First-principles data

## Fe2Pt (P-3m1)
PBEsol results
unit-cell parameter a: 4.174 angstrom
c-axis lattice parameter: 5.134 angstrom
ρ: 13.15 g/cc
avg. NN distance rNN: 2.521 angstrom
shortest Fe nearest-neighbour distance: 2.513 angstrom
distance from iron to the furthest atom in its first coordination sphere: 3.008 angstrom

## A15 Nb3Ir
r²SCAN results
atomic volume: 17.0 Å³/atom
measured: volume = 16.89 Å³/atom (diffraction)

## tetragonal Ca3PBrCl2 (#123)
BLYP results
atomic volume: 28.9 Å³/atom

## rhombohedral BaSrSbBr (#160)
PBEsol results
calculated Eg^dir: 1.072 eV

## orthorhombic Cd4SSe3 (#25), in the Hg4SSe3 lattice
TASK results
effective mass of electrons: 0.16 mₑ

## orthorhombic Hf4Fe4Cu2Rh2AlIn3 (#42), (001) biaxial strain, ε = -0.5%
r²SCAN results
remark: doubtful
atomic volume: 15.7 Å³/atom

## hexagonal Ba3V2O3S4 (#173)
r²SCAN results
near-Fermi-level density of states (DOS, window half-width ≈ 0.4 eV): 0.172 states/eV per atom
spin polarisation near the Fermi level: 99.39 %
largest on-site spin moment: 1.863 μB

## tetragonal Ba3Sr5Ti8O24 (#123), (110) biaxial strain, ε = -1.5%
LDA results
calculated Eg^dir: 1.681 eV